DFT results

| formula | space group | system | method | remark | calculated band gap [eV] | observed |
|---|---|---|---|---|---|---|
| NaBiF₂Br₂ | #99 | +2% (001) biaxial strain, out-of-plane dimension fixed | WC | - | 1.57 | - |
| Hf₂ZrS₂Se₄ | - | 2D sheet, +2.25% in-plane uniaxial strain perpendicular to the shortest lattice vector | DFT-LDA | - | 0.72 | - |
| Ca₃Zn₆As₃BiP₂ | #157 | +1.6% uniaxial deformation along [112̄0] | PBEsol+D3(BJ) | doubtful: the gap is so narrow that the bands may be crossed or inverted | 0.14 | - |
| strontium titanate (SrTiO₃) | #38 | - | HSE03 | - | 3.18 | SrTiO3 (Pm-3m): band gap 3.2 eV (powder, photoelectrochemical photocurrent spectrum) |